DFT results

According to HSE06, cubic perovskite NbCaO₃ has a K_0 of 199 GPa.

According to SG4, Cu2CdHfSe4 [P1] (remark: doubtful: the gap is so narrow that the bands may be inverted) has a direction-averaged hole mass m_h (harmonic mean) of 0.370 m_e.

At the PBEsol+DMFT level, GaCo₈ [I4/mmm] shows a largest lasting magnetic moment of any d shell in the paramagnetic regime of 0.814 μ_B, a max. d-shell μ_inst of 1.615 μ_B and an effective mass enhancement of 2.312.

According to PBEsol, FePd6Ir [P4/mmm] has a D(E) averaged from about 0.2 eV below to about 0.2 eV above E_F of 1.322 states/eV per atom, a spin polarization P close to the Fermi level of -6.15 %, a maximum spin magnetic moment on a single atom of 3.215 μ_B and an orbital magnetic moment of the most magnetic element of 0.027 μ_B.

According to HSE06, HfLa₂O₂ [I4/mmm] has a mean atomic volume of 26.0 Å³ per atom.

At the RPA@r2SCAN level, CHN [I4mm] shows an E_f of 0.29 eV atom⁻¹.

According to PBEsol, Bi₂SrO₆ [P3̄1m] (uniaxially strained by +3% along [112̄0]) has a calculated E_g^dir of 1.391 eV.

According to PET-OMat-S (machine-learned potential), InPSTe₂ [Imm2] (under 2 GPa pressure) has a mean atomic volume of 24.9 Å³ per atom.

At the PET-OMAD-S (machine-learned potential) level, W2MoGe6 [C222] shows an E_f of -0.06 eV atom⁻¹.

At the r²SCAN level, MoSTe [Imma] shows an E_f of -0.08 eV atom⁻¹.

At the PET-MAD-S 1.6 (machine-learned potential) level, ZnRh₃Ca₂ [R3̄m] (remark: without LO-TO splitting) shows an ω_max(Γ) of 258 1/cm.

According to PBEsol, Fe₂SrBa₃O₉ [P3̄m1] (remark: doubtful) has an electron band mass of 2.59 m_e.

According to vdW-DF2, Rh₅Ta₄P₅ [I4̄] (under 4 GPa pressure) has a calculated band-gap energy of 0.92 eV.

At the r2SCAN+D4 level, Ga₅In₃Se₅S₃ [P3m1] shows a direction-averaged hole mass m_h (harmonic mean) of 0.384 m_e.

According to LDA, GaCa₃ [P4/mmm] has a wavenumber of the lowest-lying optical phonon at the Brillouin zone centre (negative if imaginary) of 87.65 1/cm.

At the PET-OMAD-S (machine-learned potential) level, ZnAg₃ [Pm3̄m] (remark: without LO-TO splitting) shows an ω_max(Γ) of 181 1/cm.

According to MS1, Sn₂HfGeO₈ [Cmmm] has an electron band mass of 0.28 m_e.

At the PBEsol level, Pd₃CoTa₈ [P4/mmm] shows a mean atomic volume of 16.1 Å³ per atom.

At the r²SCAN level, Sn6SSeTe4 [Cm] (remark: doubtful: it relaxed to a cell whose proportions differ from the given one's by over 8%) shows a mean atomic volume of 37.8 Å³ per atom.

At the TASK level, AgYSe₂ [R3̄m] shows a calculated band-gap energy of 2.61 eV.

At the LDA+SOC level, Al₂WZr₂ [P4/mbm] shows a D(E) averaged from about 0.2 eV below to about 0.2 eV above E_F of 0.659 states/eV per atom.

At the GAM level, Al₂In₃N₄As [Imm2] (under biaxial strain of +1.6% in the (001) plane) shows a D(E) averaged from about 0.2 eV below to about 0.2 eV above E_F of 0.092 states/eV per atom, an energy difference ΔE with respect to the unstrained lattice of 3.439 meV per atom and an avg. in-plane stress (+ = tension) of 2.257 GPa.

According to PET-OMAD-S+D3(BJ) (machine-learned potential), C₆H₁₈AlCl₃N₂ [Pnma] has a mean atomic volume of 9.4 Å³ per atom. Experimentally, C6H18AlCl3N2 (Pnma) has a volume of 10.38 Å³/atom (203 K, diffraction).

According to LDA, Ge₄Si₅C₃ [P3m1] (under biaxial strain of +0.8% in the (0001) plane) has a calculated band-gap energy of 0.00 eV.

According to r²SCAN, zirconium germanate (ZrGeO₄) [I4₁/amd] has a mean atomic volume of 11.8 Å³ per atom. As measured, ZrGeO4 (I41/a) has a volume of 10.41 Å³/atom (diffraction).

At the PET-OMat-S (machine-learned potential) level, Al₂NiIr₂MnHf₂ [P4̄m2] shows a mean atomic volume of 15.0 Å³ per atom.

According to EAM (force field), Pt7Pb [Fm-3m] (-2% biaxial strain in the (110) plane) has an energy difference ΔE with respect to the unstrained lattice of 1.443 meV per atom and an avg. in-plane stress (+ = tension) of -0.503 GPa.

According to PBEsol+DMFT, Cu₆LuS₈ [Fm3̄m] has a largest lasting magnetic moment of any d shell in the paramagnetic regime of 0.013 μ_B, a max. d-shell μ_inst of 0.380 μ_B and an effective mass enhancement of 1.003.

According to MACE-MPA-0 (machine-learned potential), Al₃Sc₄Ge [Pmm2] has a wavenumber of the lowest-lying optical phonon at the Brillouin zone centre (negative if imaginary) of 75.92 1/cm.

At the HISS level, CrZnF₆ [R3̄] shows a total magnetic moment per atom of 0.25 μB/atom.

At the PET-OMAD-S (machine-learned potential) level, NaKRb₄As₂ [P6̄m2] shows an E_f of -0.30 eV atom⁻¹.

According to r²SCAN, inverse Heusler CoFe₂Ge ((110) plane strained biaxially by +2%, remaining dimensions unchanged) has a D(E) averaged from about 0.2 eV below to about 0.2 eV above E_F of 0.748 states/eV per atom, an average electron speed at the Fermi level of 3.452 10⁵ m/s, a spin polarization P close to the Fermi level of -47.24 %, a maximum spin magnetic moment on a single atom of 2.852 μ_B, an energy difference ΔE with respect to the unstrained lattice of 12.11 meV per atom and an avg. in-plane stress (+ = tension) of 7.711 GPa.